First-principles data

DFT-LDA predicts that GeSnO4 (Cmmm) (+1.5% uniaxial strain along [010]) has a theoretical lowest direct bandgap of 0.843 eV.
HSE06@PBE predicts that monoclinic Ag6STeCl2 (C2) has a theoretical lowest direct bandgap of 1.411 eV.
MACE-MPA-0+D3(BJ) (machine-learned potential) gives tetragonal ZrHfPb2O6 (P4/mmm) (at 4 gigapascals) an atomic volume of 14.1 Å3/atom.
DFT (PBEsol) predicts that trigonal Ga3InAl2Sb6 (P31m) (biaxially strained by -1.2% in the (0001) plane) has a strain-induced change in total energy of 3.181 meV/atom and a mean in-plane stress σ_∥ (positive = tensile) of -1.371 GPa.
HSE06@PBE gives a sheet of SnZr2S6 a theoretical lowest direct bandgap of 2.104 eV.
In experiments on NiK2As2 (Cmcm), the volume is 26.32 Å³/atom (diffraction). DFT-LDA predicts that orthorhombic NiK2As2 (Cmcm) has an atomic volume of 24.2 Å3/atom.
optB88-vdW predicts that bcc titanium has a density of states N(E) averaged over approximately E_F ± 0.2 eV of 2.239 states/eV per atom and a ⟨v_F⟩ of 3.035 10⁵ m/s.
DFT (PBE) predicts that tetragonal Sn2HfBa3O9 (P4/mmm) (biaxially strained by -2% in the (001) plane) has an atomic volume of 14.2 Å3/atom.
PET-OMAD-S (machine-learned potential) gives trigonal SnSi4C5 (P3m1) (biaxially strained by +0.8% in the (0001) plane) a strain-induced change in total energy of 2.053 meV/atom and a mean in-plane stress σ_∥ (positive = tensile) of 3.644 GPa.
DFT (PBE) predicts that monoclinic Ti2ZrHfO8 (Pm) ([100]–[010] shear strain: +4.5%) (remark: doubtful: the differences between the cells may be largely numerical noise or rounding) has an effective mass of electrons of 1.70 m_0.
In experiments on unstrained Cu2O (Pn-3m), the highest zone-centre phonon is 79 meV, or 637 cm⁻¹ (Γ4- (Γ15-) mode). PET-OMAD-S+D3(BJ) (machine-learned potential) gives cuprite (cuprous oxide) (biaxially strained by +1.5% in the (001) plane) (remark: without LO-TO splitting) an ω_max(Γ) of 692 cm-1.
DFT (PBE) gives BePbSSe (R3m) (remark: doubtful: it relaxed to a cell whose proportions differ from the given one's by over 8%) an atomic volume of 28.6 Å3/atom.
In the lab, unstrained AlP (F-43m) shows a band gap of 2.45 eV (300 K). GW (G₀W₀@PBE) gives 2H-aluminum phosphide (uniaxially strained by -2% along [1-100]) a theoretical electronic band gap of 2.48 eV.
r2SCAN meta-GGA predicts that monoclinic ZnMgSe2 (Cm) (biaxially strained by +0.8% in the (100) plane) has a maximum distance from Zn to its first-shell neighbors of 2.483 angstrom and a strain component in the direction normal to (100) of -0.745 %.
SevenNet-l3i5 (machine-learned potential) predicts that monoclinic Zn4MgO5 (Cm) (biaxially strained by -2% in the (100) plane) has a strain-induced change in total energy of 5.614 meV/atom and a mean in-plane stress σ_∥ (positive = tensile) of -3.629 GPa.
HSE06@PBE gives cubic KNaSbNbO6 (F-43m) a theoretical electronic band gap of 4.13 eV.
r2SCAN+D3(BJ) gives SrAl2ZrO6 (P4/mmm) (at 6 GPa) a harmonic average of the effective mass of holes over crystal directions of 0.802 m_0.
PET-OMAD-S (machine-learned potential) gives rhombohedral MgSnSeTe (R3m) an atomic volume of 26.0 Å3/atom.
WC predicts that infinite-layer CuCaO2 has a DOS at E_F of 0.174 states/eV per atom and a ⟨v_F⟩ of 6.810 10⁵ m/s.
WC gives Sn2SSe (P4/mmm) (-1.6% uniaxial strain along [100]) (remark: without LO-TO splitting) an ω_max(Γ) of 100 cm-1.
Experiment gives BPO4 (high-pressure trigonal, quartz form, P3121) a density of 3.05 g/cm³ (experimental density). DFT (PBEsol) gives trigonal BPO4 (boron phosphate) (P3221) (at 15 gigapascals) a density of 3.449 g/cc, an avg. NN distance r_NN of 1.460 angstrom and a shortest B nearest-neighbor distance of 1.442 angstrom.
DFT (PBE) predicts that a sheet of PbI2 (+1% biaxial strain in its plane) has a strain-induced change in total energy of 0.622 meV/atom and a mean normal membrane stress (tension positive) of 0.173 N/m.
r2SCAN+SOC gives orthorhombic Pb3Si5 (Pmm2) a theoretical electronic band gap of 0.00 eV.
r2SCAN meta-GGA predicts that monoclinic AlScSi2O7 (C2) (remark: without LO-TO splitting) has an ω_max(Γ) of 1103 cm-1.
r2SCAN meta-GGA gives monoclinic Zn2As2O7 (zinc pyroarsenate) (C2/m) (biaxially strained by -1% in the (010) plane) a maximum distance from O to its first-shell neighbors of 1.714 angstrom and a strain component in the direction normal to (010) of 1.217 %.
DFT (PBEsol) gives orthorhombic CuNiV (Imm2) (under uniaxial strain of +3% in the [001] direction, other dimensions fixed) a DOS at E_F of 0.724 states/eV per atom, a ⟨v_F⟩ of 3.326 10⁵ m/s, a strain-induced change in total energy of 10.66 meV/atom and a σ (uniaxial, tension positive) of 9.680 GPa.
DFT-LDA predicts that tetragonal Ti3SnPb2O9 (P4/mmm) (at 8 gigapascals) has a theoretical electronic band gap of 1.25 eV.
DFT (PBEsol) predicts that triclinic CuV2O6 (copper metavanadate) (P-1) (biaxially strained by +0.75% in the (010) plane) (remark: doubtful) has a strain component in the direction normal to (010) of -0.057 %.
DFT (PBE) predicts that tetragonal Zr2LaKO6 (P4/mmm) (remark: doubtful) has a harmonic average of the effective mass of holes over crystal directions of 1.661 m_0.
HSE06@PBE gives tetragonal PbZrSr2O6 (I4/m) a theoretical electronic band gap of 4.07 eV.
PET-MAD-S 1.6 (machine-learned potential) gives tetragonal Sr6SiN2S (P4/mmm) an elastic stiffness c44 of 20.99 GPa.
LDA (VWN) predicts that cubic Fe2Th (Fd-3m) (at 9 gigapascals) has a theoretical electronic band gap of 0.00 eV.